Simulation summary

When Mn2FeIn3 (P4/mmm, #123) is calculated with PBEsol, the volume is 16.2 Å³/atom.
We ran TASK on K2LiTiCl6 (P-3m1, #164) and found that its largest spin moment on one atom is 0.939 μB.
We ran HSE06 on MgYPd (P-62m, #189) (remark: doubtful: it includes the strain energy of another functional's geometry) and found that its energy of formation is -0.79 eV/atom.
We ran r2SCAN on ScAuS2 (R-3m, #166) and found that its calculated smallest direct gap is 1.457 eV.
When P2S3 (P21/c) (on the lattice of As2S3) is calculated with HSE06+D3(BJ), the calculated smallest direct gap is 3.105 eV.
When Al2Ga3N3As2 (C2, #5) (+1.5% (001) biaxial strain) is calculated with HSE12, the calculated band gap is 2.25 eV.
We ran N12 on C9H4Cl3IO (P-1) (at 3 GPa) and found that its hole mass (harmonic mean over directions) is 2.321 m_e.
When Mg2NiGaO6 (R3) is calculated with GAM, the density of states within about 0.2 eV of the Fermi level is 0.546 states/eV per atom, the spin polarisation near the Fermi level is -87.13 % and the largest spin moment on one atom is 0.200 μB.
We ran PBEsol on CuNiS2 (P63/mmc) and found that its density is 4.861 g/cm³, its mean distance to the nearest neighbour is 2.157 Å, its lattice constant a is 3.336 Å, its lattice constant c is 13.21 Å and its mean distance from the Ni site to its 6 nearest neighbours is 2.259 Å.
When Pb2TiBiSe6 (R-3, #148) (-1% (0001) biaxial strain) is calculated with SevenNet-l3i5 (machine-learned potential), the energy relative to the unstrained cell is 0.609 meV/atom and the mean in-plane stress, positive in tension is -0.349 GPa.
We ran HSE06 on scheelite-type BaWO4 (I41/a) and found that its lattice constant a is 5.659 Å, its lattice constant c is 12.72 Å, its density is 6.281 g/cm³, its mean distance to the nearest neighbour is 1.945 Å, its shortest distance from O to its first shell of neighbours is 1.783 Å and its longest distance from O to its first shell of neighbours is 1.783 Å. In the lab, it shows a = 5.614, c = 12.715 Å (tetragonal) and a density of 6.4 g/cm³ (tetragonal).
We ran HSEsol on CsMgIrCl6 (P312, #149) and found that its calculated smallest direct gap is 3.890 eV.
We ran r2SCAN on FePtO4 (Imm2) and found that its volume is 9.8 Å³/atom.
When Hf2Sn3Te10 (P-3m1) (+1% biaxial strain in the (0001) plane) is calculated with r2SCAN+D3(BJ), the strain normal to the (0001) plane is -1.189 %.
We ran PBEsol on Ru2Si3Ge (Pn-3m) and found that its volume is 15.4 Å³/atom.
When LaCdAg3Si2 (Amm2, #38) is calculated with N12 (remark: doubtful: the k-mesh, or the interpolation on it, may be too coarse), the density of states within about 0.2 eV of the Fermi level is 0.337 states/eV per atom.
We ran WC on MnPd2PtNi4 (P4/mmm, #123) and found that its calculated band gap is 0.00 eV.
We ran SevenNet-l3i5 (machine-learned potential) on In3GaAl2As6 (Cm, #8) and found that its energy of formation is -0.34 eV/atom.
When Cu2MnSiSe4 (I-42m, #121) is calculated with r2SCAN, the largest spin moment on one atom is 4.368 μB.
We ran SG4 on CaH4O2Br2 (C2/m, #12) and found that its hole mass (harmonic mean over directions) is 1.631 m_e.
When zinc-blende ZnSe (F-43m) (started as R3m) is calculated with PBEsol, the volume is 22.4 Å³/atom. When it is measured, the volume is 22.55 Å³/atom (diffraction).
When Nb5Zn (P4/mmm, #123) is calculated with MS-PBEl, the energy of formation is 0.07 eV/atom.
When CoNi4Cu3 (Cmmm) is calculated with PET-OMat-S (machine-learned potential), the bulk modulus is 180 GPa.
When chalcopyrite MgSiP2 (I-42d, #122) is calculated with PET-OMat-S (machine-learned potential), the volume is 21.2 Å³/atom. Measurements on MgSiP2 (I-42d) find a volume of 20.65 Å³/atom (diffraction).